TiAg in P4/mmm, no. 123 by hybrid DFT (HSE06) => volume 16.9 Å³/atom; vs lab value: volume 17.17 Å³/atom (diffraction)
CdZn3Se2Te2 in Cm, no. 8, under biaxial strain of +3.6% in the (001) plane by DFT (r2SCAN) => volume 28.0 Å³/atom
SrAl2Te4 in I422, no. 97 by DFT (r2SCAN) => volume 33.9 Å³/atom
CsAcTeSe in R3m, no. 160, uniaxial strain ε = -1% along [11-20] by DFT (r2SCAN) => volume 42.6 Å³/atom